Calculations on K$_2$ZnS$_2$ (Ibam) with r2SCAN + spin-orbit coupling yield a valence-band spin splitting of 0.00 meV, a spin-splitting parameter α of the valence band of 0.00 eV Å, a spin splitting Δ$_{CB}$ of 0.00 meV and a conduction band spin splitting parameter α$_c$ of 0.00 eV Å. With r2SCAN+rVV10, we obtain for C$_9$H$_{15}$NO$_3$ (P2$_1$) a computed bandgap energy of 4.6 eV. With r²SCAN, we obtain for Sr3Rh2 (Cmmm) a Re(ε) at 633 nm of 1.0 and an imaginary part of the dielectric function at 633 nm of 16. With r2SCAN+rVV10, we obtain for cubic RbGeI$_3$ an average volume per atom of 40 Å³ per atom. In the lab, it shows a volume of 43.07 Å³/atom (diffraction).